First-principles data

[r²SCAN, harmonic] L12 Ni3Si, element: Ni: root-mean-square displacement of Ni along one axis at 298 K by r2SCAN = 0.067 Å
[r²SCAN+U] NiTa2O6 (P42/mnm), temperature: 300 (remark: without scattering by spins): mean lattice thermal conductivity with one isotope of each element at 300 K by the Boltzmann equation in r2SCAN+U = 6.56 W/(m K)
[HSE06 hybrid DFT] Be2SeS (#115): lattice thermal conductivity along a at 300 K by the Boltzmann equation in HSE06 = 92.94 W/(m K), lattice thermal conductivity along b at 300 K by the Boltzmann equation in HSE06 = 92.94 W/(m K), lattice thermal conductivity along c at 300 K by the Boltzmann equation in HSE06 = 66.74 W/(m K), free path beyond which half of the heat is carried at 300 K by the Boltzmann equation in HSE06 = 223.3 nm, mean lattice thermal conductivity with one isotope of each element at 300 K by the Boltzmann equation in HSE06 = 112.93 W/(m K), share of the heat-carrying phonons' scattering that is by four-phonon collisions at 300 K by the Boltzmann equation in HSE06 = 4.5 %
[r²SCAN, of the electrons alone, at long wavelengths] chalcopyrite CaGeN2: birefringence = 0.071, refractive index = 2.281
[r²SCAN+rVV10] IrGeAs (#31), temperature: 300: lattice thermal conductivity in its best direction at 300 K by the Boltzmann equation in r2SCAN = 24.05 W/(m K), mean lattice thermal conductivity with one isotope of each element at 300 K by the Boltzmann equation in r2SCAN = 22.46 W/(m K), share of the heat-carrying phonons' scattering that is by four-phonon collisions at 300 K by the Boltzmann equation in r2SCAN = 2.9 %, free path beyond which half of the heat is carried at 300 K by the Boltzmann equation in r2SCAN = 82.8 nm, lattice thermal conductivity along a at 300 K by the Boltzmann equation in r2SCAN = 20.98 W/(m K), lattice thermal conductivity along b at 300 K by the Boltzmann equation in r2SCAN = 20.56 W/(m K)
[r²SCAN+U] Sr2PbO4-type Mn2GeO4(101): surface energy = 1.01 J/m2
[r²SCAN+rVV10] ZnAlPSe (R3m): volume = 21.3 Å³/atom
[Eliashberg theory (on r²SCAN's linear response, with PBEsol's spin-orbit correction)] Si2Te3 (#162): Sommerfeld coefficient γ in r2SCAN, with any correction for spin-orbit coupling = 12.17 mJ/(mol K²), superconducting temperature by anisotropic Eliashberg theory in r2SCAN, with any correction for spin-orbit coupling = 4.3 K, electron-phonon coupling λ = 0.77, superconducting temperature by isotropic Eliashberg theory = 3.9 K, London penetration depth without defects in r2SCAN, with any correction for spin-orbit coupling = 117 nm, coherence length without defects in r2SCAN, with any correction for spin-orbit coupling = 60 nm
[r2SCAN meta-GGA] B7O3N5 (R3m): electronic permittivity by r2SCAN = 3.96
[r2SCAN meta-GGA] NaPd2Te3 (#160): magnetic moment = 0.00 μB/atom
[r²SCAN+DMFT at 600 K with a fixed double counting] Fe4Ga11Ge (#10), double counting: fixed, bands: r2scan, kelvin: 600 (remark: with mostly assumed scattering): paramagnet's electronic thermal conductivity at 600 K by DMFT = 2.3 W/(m K)
[phonons alone in r²SCAN, at 300 K] Zr4CN3 (#194): mean free path of electrons at 300 K in r2SCAN = 6.1 nm
[r2SCAN meta-GGA] Ca6NbO8 (#65), gap: G0W0, wavelength: 589, thickness: 500: theoretical Kane energy of the transition across the least direct gap = 0.00 eV
[r2SCAN meta-GGA] Sn6SiO8(331) (#216): surface energy = 0.42 J/m2
[r2SCAN meta-GGA] Pt2SnBi(21-30) (#187): surface energy = 0.84 J/m2
[r²SCAN+rVV10] TlBi (#11): density = 11.08 g/cm³, cohesive energy = 2.45 eV/atom, states at Fermi level = 0.497 per eV per atom
[r²SCAN+rVV10] TlAgBi2SnSe2S3 (#160): magnetic moment = 0.00 μB/atom
[GGA-PBEsol] Y3AlSi5 (#109): shear modulus = 32 GPa, Young's modulus = 87 GPa
[r2SCAN meta-GGA] MgTa3N4(0001) (#194): work function = 3.49 eV
[r2SCAN meta-GGA] Cs8Zn3BeTi4O16 (#82): magnetic moment = 0.00 μB/atom
[r2SCAN meta-GGA] CaLa5 (C2/m): density = 5.19 g/cm³, cohesive energy = 3.62 eV/atom, states at Fermi level = 0.96 per eV per atom
[r²SCAN+D3] Ge3Se4 (R-3m), (0001) surface: work function = 5.20 eV
[PBEsol, with the gap widened to HSE06's] Cu2InGaO4 (#164): electronic permittivity with the gap widened to HSE06's = 4.9, static permittivity with the gap widened to HSE06's = 9.4
[r2SCAN meta-GGA] IrPtP4(001) (#14): surface energy = 1.55 J/m2
[r2SCAN meta-GGA] CeThON2 (#156), temperature: 300: lattice thermal conductivity along c at 300 K by the Boltzmann equation in r2SCAN = 4.21 W/(m K)
[HSE06 hybrid DFT] Ba3Pb3TiNb4O18 (#160): theoretical least direct gap = 3.77 eV, theoretical band gap with spin-orbit coupling = 3.70 eV, density = 7.31 g/cm³, energy above competing phases = 26 meV/atom
[r2SCAN meta-GGA] Zr3Zn2AlN(100) (#227): surface energy = 1.96 J/m2
[r2SCAN meta-GGA] CsNbB2O6 (#31): density = 3.86 g/cm³, energy above competing phases = -12 meV/atom, cohesive energy = 6.37 eV/atom
[HSE06 hybrid DFT] SrO (P63/mmc): theoretical least direct gap = 4.93 eV [experiment: SrO (Fm-3m): smallest direct gap 5.79 eV (at X, at an unstated temperature, by optical measurements, on a single crystal)]
[HSE06 hybrid DFT] LiI (#139): theoretical least direct gap = 4.48 eV [experiment: LiI (rock salt, Fm-3m): band gap 6.1 eV (mostly low-temperature values)]
[r2SCAN meta-GGA] Ni8Pt(101) (#139): surface energy = 2.36 J/m2
[r²SCAN+rVV10] KBaHgSbO6 (#216): magnetic moment = 0.00 μB/atom